lanthanum lead titanium oxide La<sub>2</sub>PbTiO<sub>6</sub> in R3 by TASK -> photon energy at which the absorption coefficient reaches 10 μm⁻¹ 3.652 eV, reflectivity at 589 nm 14.16 %, index of refraction n for 589 nm light 2.206, extinction coefficient κ (λ = 589 nm) 0.000, index of refraction n for 193 nm light 2.204, extinction coefficient κ (λ = 193 nm) 0.953
CsLaSn2O6 in P4/mmm by DFT-PBEsol (remark: doubtful) -> reciprocal of the direction-averaged inverse hole effective mass 2.035 m₀
Au in Fm-3m, ε_[110] = -2.4%, uniaxial by DFT-r2SCAN -> mean atomic volume 18 Å³ per atom; vs observed: unstrained Au (Fm-3m): volume 16.96 Å³/atom (diffraction)
Co<sub>3</sub>Ni<sub>4</sub> intermetallic in R3 by DFT-PBEsol -> near-Fermi-level density of states (DOS, window half-width ≈ 0.2 eV) 1.127 states/eV per atom, spin polarization near E<sub>F</sub> -71.46 %, maximum spin magnetic moment on a single atom 1.629 μ_B
calcium iron antimonide CaFeSb<sub>2</sub> in P4/nmm by DFT-PBEsol (remark: doubtful) -> magneto-crystalline anisotropy energy per atom (positive values indicate an easy axis) -0.072 meV atom⁻¹
tin platinum selenide Sn<sub>2</sub>PtSe<sub>6</sub> in P-3m1 by BEEF-vdW (remark: doubtful: the gap is so narrow that the bands may be inverted) -> reciprocal of the direction-averaged inverse hole effective mass 1.290 m₀
RbKSrCr<sub>2</sub>O<sub>8</sub> in R3m, under biaxial strain of +4.5% in the (0001) plane by DFT-HSE06 -> calculated direct band gap 4.571 eV, energy relative to the unstrained structure 13.03 meV atom⁻¹, direction-averaged in-plane stress σ<sub>ip</sub> (positive for tension) 2.749 GPa
InGa5Te3Se3 in Cm by rev-vdW-DF2 -> mean atomic volume 29 Å³ per atom